First-principles data

HSE06 hybrid DFT predicts that a FeCa4N4(101) slab (space group Ibca, No. 73) (a half layer of N termination above CaN, from the bulk band edges) has an ionization energy of 3.4 eV. r2SCAN meta-GGA gives orthorhombic CaZrO3 (space group Pnma) a volume per atom of 13 Å^3/atom. In experiments on it, the volume is 12.87 Å³/atom (diffraction). HSE06 hybrid DFT predicts that Sn vacancy in SrSnS3 (space group Pnma) has a (3+/2+) thermodynamic transition level above the valence band edge of 0.03 eV, a (3+/2+) thermodynamic transition level below the conduction band edge of 1.58 eV, a (2+/0) thermodynamic transition level above the valence band edge of 0.94 eV, a (2+/0) thermodynamic transition level below the conduction band edge of 0.67 eV, a (0/2−) thermodynamic transition level above the valence band edge of 1.34 eV and a (0/2−) thermodynamic transition level below the conduction band edge of 0.27 eV. r2SCAN meta-GGA predicts that an In2Si2O7(001) slab (space group C2/m, No. 12) (a half layer of In termination above 2 O, from the bulk band edges) has an EA of 4.5 eV. r2SCAN+rVV10 gives a self-trapped electron in AlCdAsSe (space group R3m, No. 160) (remark: no self-trapped carrier was found) an EST of 0.00 eV. HSE06 hybrid DFT gives the (100) surface of CuNiV4O12 (space group C2) (ending in 4 O over 2 V and O, from the bulk band edges) an EA of 6.2 eV. HSE06 hybrid DFT predicts that interstitial O in ordered Hf0.875Zr0.125O2 (space group P-1, No. 2) has a (2+/+) thermodynamic transition level above the valence band edge of 0.33 eV, a (2+/+) thermodynamic transition level below the conduction band edge of 5.25 eV, a (+/0) thermodynamic transition level above the valence band edge of 0.88 eV, a (+/0) thermodynamic transition level below the conduction band edge of 4.71 eV, a (0/2−) thermodynamic transition level above the valence band edge of 2.41 eV and a (0/2−) thermodynamic transition level below the conduction band edge of 3.18 eV. r2SCAN+rVV10 gives an Au2BaSiTe4(010) slab (space group I222, No. 23) (2 Te termination above BaAu2Si) a γ_surf of 0.3 J/m^2.